Computed values

monoclinic ordered Mg₀.₂₅Cd₀.₂₅Zn₀.₅S (Cm, #8) | r2SCAN+SOC | volume 21.7 Å³ per atom
MgHg3O4 (P-4m2) | PET-OMAD-S (machine-learned potential) | volume 15.8 Å³ per atom
rock salt calcium selenide | PET-OMat-S (machine-learned potential) | volume 26.6 Å³ per atom
tetragonal SrAgIrGe₂ (I4̄m2, #119) | DFT (PBEsol) | volume 19.7 Å³ per atom
rhombohedral ordered SnSe₀.₅S₁.₅ (R3̄m, #166) | SCAN+rVV10 | volume 24.3 Å³ per atom
Zr2S3Te (Pm) | rVV10 | volume 25.7 Å³ per atom
trigonal Ga₂Al₂N₃As (P3m1, #156) | hybrid DFT (HSE06) | volume 13.2 Å³ per atom
trigonal InAl₂N₃ (P3̄m1, #164), at a pressure of 9 GPa | DFT (r2SCAN) | volume 9.4 Å³ per atom
orthorhombic RbCa₂TaO₅ (Immm, #71) | MACE-MPA-0 (machine-learned potential) | volume 15.1 Å³ per atom
rhombohedral Ge₃Si₁₁ (R3m, #160), ε_[11̄00] = +2.4%, uniaxial | Tersoff (force field) | volume 20.8 Å³ per atom
tetragonal Cu₂FeCl₄ (I4̄2m, #121) | r2SCAN+rVV10 | volume 21.1 Å³ per atom
δ′-dititanium nitride (I4₁/amd, #141) | DFT (PBEsol) | volume 12.3 Å³ per atom [experimental value: volume = 12.58 Å³/atom (diffraction)]
trigonal Cd₂HgZn₃O₆ (P3m1, #156) | MACE-MPA-0 (machine-learned potential) | volume 14.8 Å³ per atom
titanium nitride | DFT (PBEsol) | volume 9.3 Å³ per atom [experimental value: volume = 9.49 Å³/atom (diffraction)]
TiV3Ru4 (P4/mmm) | hybrid DFT (HSE06) | volume 13.4 Å³ per atom
orthorhombic ordered In₀.₂₅Ga₀.₂₅Al₀.₅P (Amm2, #38) | PET-OMat-S (machine-learned potential) | volume 22.2 Å³ per atom
Ga7NP6 (I-4m2) | GFN1-xTB (tight binding) | volume 21.0 Å³ per atom
cubic molybdenum diphosphide (Fd3̄m, #227) | BLYP | volume 48.6 Å³ per atom
tetragonal CrW₃Cu₄Al₄ (I4mm, #107) | MACE-MPA-0 (machine-learned potential) | volume 14.0 Å³ per atom
orthorhombic ordered Sr₀.₅Ca₀.₅Ag (Amm2, #38) | BEEF-vdW | volume 30.8 Å³ per atom
monoclinic KTlAu₄Nb₂S₈ (Pm, #6) | DFT (r2SCAN) | volume 27.1 Å³ per atom
trigonal Ba₂Rh (P3̄m1, #164) | HISS+SOC | volume 44.8 Å³ per atom
tetragonal LuCo₂BGe (I4mm, #107) | DFT-LDA | volume 12.2 Å³ per atom
monoclinic ordered Cd₀.₄Hg₀.₄Zn₀.₂Se (Cm, #8), -1.5% isotropic strain within the (001) plane | PET-OMAD-S (machine-learned potential) | volume 26.8 Å³ per atom
Mg3SSe2 (Immm) | DFT-LDA | volume 18.7 Å³ per atom
rhombohedral WVC₂ (R3̄m, #166) | HISS+SOC | volume 9.4 Å³ per atom
orthorhombic ordered In₀.₂₅Al₀.₇₅P₀.₇₅As₀.₂₅ (Pmm2, #25) | GFN1-xTB (tight binding) | volume 22.6 Å³ per atom
monoclinic Al₂SSe₂ (C2/m, #12) | DFT (r2SCAN) | volume 20.4 Å³ per atom
tetragonal Cu₂AlBS₄ (I4̄, #82), -0.8% isotropic strain within the (001) plane | SevenNet-0 (machine-learned potential) | volume 16.3 Å³ per atom
tetragonal ordered PbSe₀.₅Te₀.₅ (P4/nmm, #129), +1.6% isotropic strain within the (001) plane | HISS | volume 32.7 Å³ per atom
monoclinic PbC₂N₂S₂ (C2/c, #15) | DFT (r2SCAN) | volume 19.0 Å³ per atom [experimental value: volume = 18.62 Å³/atom (diffraction)]
trigonal ordered In₀.₅Al₀.₅As₀.₂₅Sb₀.₇₅ (P3m1, #156) | DFT (PBEsol) | volume 30.3 Å³ per atom